Calculated properties

1. hexagonal BaTiO3 (P63/mmc): HSE06 calculated least direct gap 3.32 eV [measured: BaTiO3 (tetragonal, P4mm): smallest direct gap = 3.13 eV (single crystal, 298 K, from k^2 extrapolation, optical absorption edge)]
2. Rb2Ge2S5 (C2/c): HSE06 calculated least direct gap 3.58 eV, calculated band gap with spin-orbit coupling 3.58 eV
3. Mg2CdTe3 (Cc, No. 9): HSE06 calculated least direct gap 2.65 eV
4. RbCdBr3 (Pnma, No. 62): HSE06 calculated least direct gap 4.15 eV, calculated band gap with spin-orbit coupling 3.98 eV
5. M-SmTaO4: HSE06 (remark: 4f levels left out) calculated least direct gap 5.86 eV [measured: optical gap = 3.68 eV (diffuse reflectance)]
6. Y2Cl3 (C2/m): HSE06 calculated least direct gap 1.32 eV, calculated band gap with spin-orbit coupling 1.24 eV [measured: optical gap = 1.14 eV (at room temperature, from optical reflectance, on a pressed powder)]
7. ordered Mg0.75Cd0.25Se (P-43m, No. 215): HSE06 calculated least direct gap 3.03 eV, calculated band gap with spin-orbit coupling 2.90 eV
8. HgZnS2 (I-42d): HSE06 calculated least direct gap 1.62 eV, calculated band gap with spin-orbit coupling 1.62 eV